When Au6In2Sb (space group P-3m1) is calculated with r²SCAN, the small-sphere absorption in water over the 400–700 nm range is 12 μm²/μm³ and the small-sphere absorption in water over the 700–1350 nm range is 2.9 μm²/μm³.
We ran r²SCAN on CaNi2Si (space group Pmmn) and found that its minimum nickel–silicon bond distance d_min is 2.31 Å and its minimum calcium–nickel bond distance d_min is 2.87 Å.
We ran r2SCAN+rVV10 on Br2Cl2Os (space group Cmmm) and found that its electron band mass is 2.90 m₀.
When Ag2GaInSc4 (space group R-3m) is calculated with r²SCAN, the mean Bader charge on scandium atoms is 1.49 e, the mean Bader charge on silver atoms is -1.39 e, the mean Bader charge on indium atoms is -1.39 e and the mean Bader charge on gallium atoms is -1.77 e.
We ran r²SCAN on Se6Ti3V (space group R-3) and found that its μ_0M_s is 0.058 T and its Fermi-level spin polarization is -82 %.
When DyTe2Tl (space group R-3m) is calculated with r2SCAN+rVV10, the electron DOS effective mass is 3.0 m₀, the N_C (300 K) is 1.3e+20 cm^-3, the energy separation to the next conduction band is 0.53 eV, the valence-band hole effective mass is 0.22 m₀, the hole density-of-states effective mass is 0.22 m₀ and the effective density of states for holes at T = 300 K is 2.5e+18 cm^-3.
When Na2Li2IrO4 (space group C2/m) is calculated with r2SCAN shifted to the HSE06 gap, the zero-frequency electronic refractive index is 2.23, the clamped-ion dielectric permittivity ε(∞) is 4.97, the zero-frequency electronic birefringence Δn(0) is 0.800, the double refraction for 589 nm light is 1.081, the lowest photon energy with direct absorption coefficient α_dir ≥ 1 μm⁻¹ is 1.60 eV and the calculated energy difference ΔE (absorption onset minus band gap) is 0.11 eV.
We ran r2SCAN+rVV10 on AgCl6Pb2 (space group P4_2/mnm) and found that its (ρλ)_max (worst transport axis) is 349 ×10⁻¹⁶ Ω m².
When Cs2NaCaF6 (space group Fm-3m) is calculated with r²SCAN, the volume is 18 Å³/atom.
When Cs3LiSe6U2 (space group C2/m) is calculated with r2SCAN+rVV10, the formation energy from the elements is -1.6 eV per atom.
We ran r²SCAN on Ba2O6PtZr (space group Fm-3m) and found that its formation energy from the elements is -2.7 eV per atom.
We ran r²SCAN on Al3Ir2Y (space group P6/mmm) and found that its bulk modulus B_0 is 155 GPa.
When C14H14CdCl2N2O4 (space group P-1) is calculated with r2SCAN+rVV10, the mean Bader charge on nitrogen atoms is -1.20 e, the mean Bader charge on hydrogen atoms is 0.27 e, the mean Bader charge on cadmium atoms is 1.22 e, the mean Bader charge on carbon atoms is 0.27 e, the mean Bader charge on oxygen atoms is -1.24 e and the mean Bader charge on chlorine atoms is -0.69 e.
We ran r²SCAN on Hf2NbGa (space group P4/mmm) and found that its (ρλ)_max (worst transport axis) is 21.8 ×10⁻¹⁶ Ω m².
When Al3Mg2MnS8 (space group R-3m) is calculated with r²SCAN, the Mn quadrupolar coupling constant C_Q (absolute value) is 5.87 MHz, the Mn NQR frequency ν_NQR (highest line) is 1.76 MHz, the EFG tensor eigenvalue V_zz for Al is -0.28 ×10²¹ V/m², the aluminum electric field gradient (EFG) asymmetry parameter is 0.97, the Al quadrupolar coupling constant C_Q (absolute value) is 1.01 MHz and the Al NQR frequency ν_NQR (highest line) is 0.268 MHz.
We ran r2SCAN+rVV10 on YAgP2Se6 (space group P-31c) and found that its E_hull is 0.0 meV/atom, its cohesive energy per atom is 3.75 eV per atom and its calculated density is 4.77 g/cm^3.
When AlSi2Ti2 (space group P4/mbm) is calculated with r²SCAN, the silicon electric field gradient (EFG) asymmetry parameter is 0.02.
When CFe6Zn2 (space group P4/mmm) is calculated with r²SCAN, the DOS(E_F) is 0.59 per eV per atom.
We ran r²SCAN on Ge2Pd2Sm (space group I4/mmm) and found that its interband ε_2 at 0.5 eV is 39, its interband ε_2 at 0.75 eV is 35, its interband ε_2 at 1 eV is 24, its interband ε_2 at 1.25 eV is 16, its interband ε_2 at 1.5 eV is 12 and its interband ε_2 at 2 eV is 8.4.
When ordered Ta0.5Nb0.5W7 (space group Cmmm) is calculated with r²SCAN, the (ρλ)_max (worst transport axis) is 12.0 ×10⁻¹⁶ Ω m².
When C8H5N5 (space group P-1) is calculated with r2SCAN+rVV10, the volume is 11 Å³/atom. Measurements on it find a volume of 11.91 Å³/atom (293 K, diffraction).
When Ag5S6Sb (space group C2/m) is calculated with r²SCAN, the interband ε_2 at 3 eV is 4.5 and the interband ε_2 at 5 eV is 11.
When Ni2O6PbTl2 (space group C2/m) is calculated with r2SCAN+U, the Ni quadrupolar coupling constant C_Q (absolute value) is 10.1 MHz and the Ni NQR frequency ν_NQR (highest line) is 5.09 MHz.
We ran r²SCAN on Ca4Mg3 (space group R-3) and found that its wavelength at the reflectance minimum is 390 nm and its dip reflectance is 51 %.